Computed values

HSE06 gives Pd₃Ti₂ (space group C2/m) (remark: doubtful: it relaxed to a cell whose proportions differ from the given one's by over 8%; without LO-TO splitting) a maximum zone-center phonon frequency (no LO-TO splitting) of 283 cm^-1.
rVV10 predicts that GaSSb₃Te₅ (space group R3m) (at 1 gigapascals) (remark: without LO-TO splitting) has a maximum zone-center phonon frequency (no LO-TO splitting) of 202 cm^-1.
Experimentally, NO2 (Im-3) at ambient pressure has a highest zone-centre phonon of 1724 cm⁻¹ (Raman). r²SCAN+D3(BJ) predicts that nitrogen(IV) oxide (NO₂) (space group Im3̄) (at 4 gigapascals) (remark: without LO-TO splitting) has a maximum zone-center phonon frequency (no LO-TO splitting) of 1819 cm^-1.
PET-OMAD-S (machine-learned potential) predicts that GaZn₃ (space group I4/mmm) (remark: without LO-TO splitting) has a maximum zone-center phonon frequency (no LO-TO splitting) of 178 cm^-1.
MACE-MPA-0 (machine-learned potential) predicts that NbO₁₂Y₆ (space group R3̄) (remark: without LO-TO splitting) has a maximum zone-center phonon frequency (no LO-TO splitting) of 707 cm^-1.
PBEsol gives CuMgNiZn (space group F4̄3m) (at 2.5 gigapascals) (remark: without LO-TO splitting) a maximum zone-center phonon frequency (no LO-TO splitting) of 324 cm^-1.
r2SCAN predicts that Au₃Bi₂H₃La₃Sb (space group R3) (remark: without LO-TO splitting) has a maximum zone-center phonon frequency (no LO-TO splitting) of 1441 cm^-1.
PBEsol gives CaGaTi (space group P4/nmm) (remark: without LO-TO splitting) a maximum zone-center phonon frequency (no LO-TO splitting) of 251 cm^-1.
PET-OMAD-S (machine-learned potential) predicts that NiRh₂ (space group Immm) (remark: without LO-TO splitting) has a maximum zone-center phonon frequency (no LO-TO splitting) of 236 cm^-1.
r2SCAN gives Cd₂Fe (space group Cmcm) (using the FeZn₂ cell parameters) (remark: without LO-TO splitting) a maximum zone-center phonon frequency (no LO-TO splitting) of 335 cm^-1.
PBEsol predicts that Cs₂F₆KRh (space group Fm3̄m) (remark: without LO-TO splitting) has a maximum zone-center phonon frequency (no LO-TO splitting) of 531 cm^-1.
HSE06 gives ordered Ba₀.₅Sr₀.₅NbO₃ (space group Fm3̄m) (at 7.5 gigapascals) (remark: without LO-TO splitting) a maximum zone-center phonon frequency (no LO-TO splitting) of 782 cm^-1.
r2SCAN predicts that ordered In₀.₈Ga₀.₂P₀.₈As₀.₂ (space group Imm2) (using the In₄GaP₄Sb cell parameters) (remark: without LO-TO splitting) has a maximum zone-center phonon frequency (no LO-TO splitting) of 327 cm^-1.
SevenNet-l3i5 (machine-learned potential) gives Ag₂InSb (space group Pmmm) (remark: without LO-TO splitting) a maximum zone-center phonon frequency (no LO-TO splitting) of 132 cm^-1.
PBEsol predicts that AuCa₂Pt (space group Amm2) (remark: without LO-TO splitting) has a maximum zone-center phonon frequency (no LO-TO splitting) of 206 cm^-1.
HSE06 predicts that NiSiTa (space group F4̄3m) (-2% (001) biaxial strain) (remark: without LO-TO splitting) has a maximum zone-center phonon frequency (no LO-TO splitting) of 335 cm^-1.
In experiments on BaS2 (C2/c), the highest zone-centre phonon is 474 cm⁻¹ (nanostructure, Raman). PBEsol gives barium disulfide (BaS₂) (space group Immm) (remark: without LO-TO splitting) a maximum zone-center phonon frequency (no LO-TO splitting) of 470 cm^-1.
r2SCAN gives FeGa₂Si (space group P6₃/mmc) (using the FeAl₂Si cell parameters) (remark: without LO-TO splitting) a maximum zone-center phonon frequency (no LO-TO splitting) of 383 cm^-1.
r2SCAN gives F₆InNa₂Tl (space group R3) (+1.5% shear deformation between [0001] and [112̄0]) (remark: without LO-TO splitting) a maximum zone-center phonon frequency (no LO-TO splitting) of 472 cm^-1.
PET-OMAD-S (machine-learned potential) gives InSiSr₂ (space group Amm2) (remark: without LO-TO splitting) a maximum zone-center phonon frequency (no LO-TO splitting) of 241 cm^-1.
optPBE-vdW gives Pb₃S₂Se₂Sn (space group Cmmm) (at 2 gigapascals) (remark: without LO-TO splitting) a maximum zone-center phonon frequency (no LO-TO splitting) of 218 cm^-1.
PBEsol+D3(BJ) predicts that Br₂FLa (space group P6₃/mmc) (remark: doubtful: it relaxed to a cell whose proportions differ from the given one's by over 8%; without LO-TO splitting) has a maximum zone-center phonon frequency (no LO-TO splitting) of 340 cm^-1.
PET-MAD-S 1.6 (machine-learned potential) gives ordered Cd₀.₅Zn₀.₅S₀.₅Se₀.₅ (space group P3m1) ((0001) in-plane biaxial strain of -2.4%, no out-of-plane cell relaxation) (remark: without LO-TO splitting) a maximum zone-center phonon frequency (no LO-TO splitting) of 352 cm^-1.
r2SCAN predicts that ordered Sr₀.₅Ca₀.₅O (space group I4₁/amd) (remark: without LO-TO splitting) has a maximum zone-center phonon frequency (no LO-TO splitting) of 359 cm^-1.